Calculated properties

Q: What does DFT-r2SCAN give for Ca2Ni4AgAs3 [P-4m2]?
A: The volume is 16 Å³ per atom.

Task: estimate the MEAM (force field) result for R-phase NiTi [P-3].
Answer: volume 13 Å³ per atom
Experimentally, NiTi (P-3) has a volume of 13.66 Å³/atom (diffraction).

Task: estimate the DFT-PBEsol result for BeZnTe2 [Pm] (Pm ordered phase, 50% dissimilar pairs).
Answer: volume 25 Å³ per atom

Q: What does PET-MAD-S 1.6+D3(BJ) (machine-learned potential) give for Sc3Ga2N5 [I-4m2] (-3.6% (001) biaxial strain)?
A: The volume is 13 Å³ per atom.

Task: estimate the r2SCAN+SOC result for HfZr4In [Cmmm].
Answer: volume 23 Å³ per atom

Task: estimate the SevenNet-l3i5 (machine-learned potential) result for ScLiAlSn [Pmmm] (remark: doubtful: it relaxed to a cell whose proportions differ from the given one's by over 8%).
Answer: volume 20 Å³ per atom

Q: What does BEEF-vdW give for NiAs-type IrSn [P63/mmc] (+0.75% biaxial strain in the (11-20) plane)?
A: The volume is 20 Å³ per atom.
In experiments on unstrained IrSn (P63/mmc), the volume is 19.05 Å³/atom (diffraction).

Q: What does DFT-HSE06 give for LaInS2 [R-3m] (-1.5% (0001) biaxial strain)?
A: The volume is 29 Å³ per atom.

Q: What does DFT-PBEsol give for In3GaP4 [R-3m] (at p = 6 GPa)?
A: The volume is 18 Å³ per atom.

Q: What does MACE-MPA-0+D3(BJ) (machine-learned potential) give for RbSc5Te8 [C2/m] (uniaxial strain ∥ [100]: -1%)?
A: The volume is 30 Å³ per atom.

Q: What does DFT-r2SCAN give for alpha-BaZrP2O8 [C2/m]?
A: The volume is 15 Å³ per atom.

Task: estimate the DFT-PBEsol result for Ti3CoNi2Si3 [P3m1].
Answer: volume 14 Å³ per atom

Q: What does DFT (LDA) give for ZnTe?
A: The volume is 27 Å³ per atom.
In experiments on it, the volume is 28.08 Å³/atom (diffraction).

Q: What does DFT-r2SCAN give for SrRu2O6 [P-31m] (-0.75% (11-20) biaxial strain)?
A: The volume is 14 Å³ per atom.

Q: What does SevenNet-l3i5 (machine-learned potential) give for UMn2 [Fd-3m]?
A: The volume is 15 Å³ per atom.
When it is measured, the volume is 15.28 Å³/atom (diffraction).

Task: estimate the DFT-r2SCAN result for BaVCoP2 [I-4m2].
Answer: volume 19 Å³ per atom

Q: What does rigid-ion Morse (force field) give for spinel CoFe2O4 (at p = 3 GPa)?
A: The volume is 10 Å³ per atom.

Task: estimate the PET-OMat-S (machine-learned potential) result for Zr4MoGa3 [I4/mcm] (at p = 4 GPa).
Answer: volume 18 Å³ per atom

Q: What does rev-vdW-DF2 give for PtNb2S6 [C2/m] (at p = 4.5 GPa)?
A: The volume is 18 Å³ per atom.

Task: estimate the DFT (LDA) result for C4H3F2N [Pbca] (at p = 2 GPa).
Answer: volume 8 Å³ per atom
Experiment gives C4H3F2N (Pbca) at ambient pressure a volume of 10.40 Å³/atom (120 K, diffraction).

Q: What does DFT-r2SCAN give for Ni2AgCu5 [C2/m] (-2% (010) biaxial strain)?
A: The volume is 12 Å³ per atom.

Q: What does SevenNet-l3i5 (machine-learned potential) give for AsNO [I212121]?
A: The volume is 16 Å³ per atom.

Task: estimate the r2SCAN+rVV10 result for CSe2 [Cmce].
Answer: volume 28 Å³ per atom

Task: estimate the DFT-PBEsol result for Sn [Fm-3m] (remark: doubtful: the k-mesh, or the interpolation on it, may be too coarse).
Answer: volume 26 Å³ per atom
As measured, Sn (I41/amd) has a volume of 27.05 Å³/atom (diffraction).